Calculated properties

According to HSE06 hybrid DFT, wurtz-kesterite Cu2ZnSiS4 (-3% (001) biaxial strain) has a calculated band gap of 3.1 eV. When unstrained Cu2ZnSiS4 (α, orthorhombic) is measured, the band gap is 3.04 eV.
According to revTPSS, WRu2Pt (Amm2) (-3% (001) biaxial strain) has a calculated band gap of 0.0 eV.
At the DFT-LDA level, Nb6MoPd (Cmmm) (under an applied pressure of 6 GPa) shows a calculated band gap of 0.0 eV.
According to r2SCAN meta-GGA, zircon-type LaVO4 has a calculated band gap of 3.4 eV. Measurements on LaVO4 (P21/c) find an optical gap of 3.4 eV (roughly, from a Tauc plot that assumes an indirect gap, at room temperature, by diffuse reflectance, on a polycrystal).